{"compound": "Ni2Al", "space_group": "Cmc21, no. 36", "method": "DFT-HSE06", "cell volume per atom [Å³/atom]": 11.7}
{"compound": "TaRuIrRh", "space_group": "Pmmm, no. 47", "method": "DFT-PBEsol", "cell volume per atom [Å³/atom]": 14.4}
{"compound": "PbMnBr2I2", "space_group": "C2/m, no. 12", "method": "r²SCAN+rVV10", "cell volume per atom [Å³/atom]": 34.4}
{"compound": "ordered CaHf0.5Zr0.5P2", "space_group": "P2/m, no. 10", "method": "BEEF-vdW", "cell volume per atom [Å³/atom]": 21.2}
{"compound": "ZrPd3", "space_group": "Pm-3m, no. 221", "expt.": "ZrPd3 (P63/mmc): volume 15.74 Å³/atom (diffraction)", "method": "EAM (force field)", "cell volume per atom [Å³/atom]": 17.1}
{"compound": "HfW2ZrSi4", "space_group": "Pm", "method": "DFT-PBEsol", "cell volume per atom [Å³/atom]": 15.5}
{"compound": "TaTiNi2Ge4", "space_group": "P4mm, no. 99", "system": "at 10 GPa", "method": "HSE12s", "cell volume per atom [Å³/atom]": 13.8}
{"compound": "YInSe3", "space_group": "P3m1, no. 156", "method": "MACE-MPA-0+D3(BJ) (machine-learned potential)", "cell volume per atom [Å³/atom]": 28.6}
{"compound": "Y2Sc2Ge2N", "space_group": "I4/mmm", "method": "DFT-PBEsol", "cell volume per atom [Å³/atom]": 19.4}
{"compound": "Zr3Zn2Sn", "space_group": "P4/mmm", "method": "DFT-r2SCAN", "cell volume per atom [Å³/atom]": 19.6}
{"compound": "Na2LiO9", "space_group": "Imm2, no. 44", "method": "DFT-r2SCAN", "cell volume per atom [Å³/atom]": 11.5}
{"compound": "SnSiGe2", "space_group": "P3m1", "method": "GFN1-xTB (tight binding)", "cell volume per atom [Å³/atom]": 25.5}
{"compound": "Ga4SbPBi2", "space_group": "I-4", "method": "DFT-PBEsol", "cell volume per atom [Å³/atom]": 27.5}
{"compound": "CaPd2Ga3", "space_group": "P6/mmm, no. 191", "method": "r²SCAN+SOC", "cell volume per atom [Å³/atom]": 17.7}
{"compound": "SrOBr", "space_group": "C2/m, no. 12", "system": "at 1.5 GPa", "method": "rVV10", "cell volume per atom [Å³/atom]": 22.9}
{"compound": "indium antimonide (InSb)", "expt.": "volume 33.85 Å³/atom (diffraction)", "method": "PET-OMAD-S+D3(BJ) (machine-learned potential)", "cell volume per atom [Å³/atom]": 33.3}